Computed values

| compound | symmetry | theory | result | experiment |
|---|---|---|---|---|
| Cr7C3 | Pnma | vdW-DF3-opt2 | m_spin(Cr) 0.00 μ_B | - |
| delafossite CoPdO2 | R-3m | r2SCAN0 | ΔH_f -1.2 eV per atom | - |
| smithsonite (ZnCO3) | R-3c | LDA | atomic volume 9 Å3/atom | volume = 9.39 Å³/atom (diffraction) |
| wolframite-type InTaO4 | - | vdW-DF2 | lattice constant a 4.941 Å; b lattice parameter 5.973 Å; lattice parameter c 5.308 Å; β 91.27 deg | a = 4.826, b = 5.775, c = 5.155 Å (wolframite, powder XRD, on the paper's own axes) |
| hexagonal PtSn | - | vdW-DF3-opt2 | lattice constant a 4.152 Å; lattice parameter c 5.485 Å | a = 4.1, c = 5.42 Å (NiAs type) |
| double perovskite Ba2ZnWO6 | - | vdW-DF3-opt2 | ΔH_f -2.7 eV per atom | - |
| D023 HfAl3 | - | optB86b-vdW | ΔH_f -0.4 eV per atom | formation enthalpy = -148 kJ/mol (powder, 300 K, high-temperature direct drop calorimetry) |
| Tl2Ba2CaCu2O8 | I4/mmm | LAK | ΔH_f -1.7 eV per atom | - |
| NdVO4 | I41/amd | revTPSS | atomic volume 15 Å3/atom | volume = 14.39 Å³/atom (diffraction) |
| CaFe4Sb12 | Im-3 | revPBE | atomic volume 23 Å3/atom | - |
| K3Ta2AsSe11 | Cc | MS2 | ΔH_f -0.8 eV per atom | - |
| cubic In2O3 | - | B3LYP | computed electronic band gap 2.7 eV | band gap = 2.8 eV (cubic) |